Zr$_2$WB$_6$ [P6/mmm]; r2SCAN; cell volume per atom: 9.7 Å³ per atom
SnSe with 10^19.55 sodium dopant atoms per cubic centimetre, synthesized at 300 °C with the anion share set to 1; r2SCAN; base-10 logarithm of the hole concentration per cm³: 19.61; acceptor ionisation energy: 0.00104 eV; log₁₀(compensating charge density/cm⁻³): 12.02; dopant supersaturation: -0.0982 eV
Zr$_2$AsS$_2$ [R$\bar{3}$m], (0001) surface; r2SCAN; work function φ: 5.30 eV
ScZrF7 [P42nm]; PBEsol; formation enthalpy: -3.82 eV per atom
Li4IrRe3O8F16 [Pmm2]; HSE06; computed VBM–CBM gap: 2.53 eV
Au1 Ni4 Tm1(111) surface [F-43m, no. 216]; RPBE (remark: on the Ni side of (111), nearest to Ni); ΔE‡(CO* dissociation, RPBE): 2.47 eV; activation barrier E$_a$ for dissociating gaseous CO on the surface, calculated with the RPBE functional: 0.66 eV; E$_{ads}$(dissociated CO, adjacent fragments, RPBE): 0.14 eV; RPBE energy of the CO dissociation transition state relative to the gas-phase molecule and clean surface: 0.66 eV
Y2RhPt [Fm-3m], (211) surface; r2SCAN; work function φ: 3.15 eV
TmNi4B [P6/mmm]; r2SCAN; cell volume per atom: 11.9 Å³ per atom [lab value: volume 12.28 Å³/atom (diffraction)]
Cs$_3$ScCl$_6$ [P2$_1$/c], spin polarization neglected; r2SCAN+rVV10; cell volume per atom: 35.2 Å³ per atom [lab value: Cs3ScCl6 (Fm-3m): volume 34.44 Å³/atom (293 K, diffraction)]
SrO [P6$_3$/mmc]; r2SCAN; density ρ: 4.24 g/cm^3; formation energy with respect to competing phases: 86 meV/atom; atomization energy per atom: 5.21 eV per atom [lab value: SrO (rock salt, Fm-3m): cohesive energy 5.199 eV per atom; SrO (rock-salt, Fm-3m): density 5.1 g/cm³]
Ca$_3$Be$_4$Zn$_2$As$_6$ [P$\bar{3}$m1]; r2SCAN+rVV10; cell volume per atom: 18.6 Å³ per atom
MoNiP [P$\bar{6}$2m]; r2SCAN; net magnetization: 0.00 Bohr magnetons per atom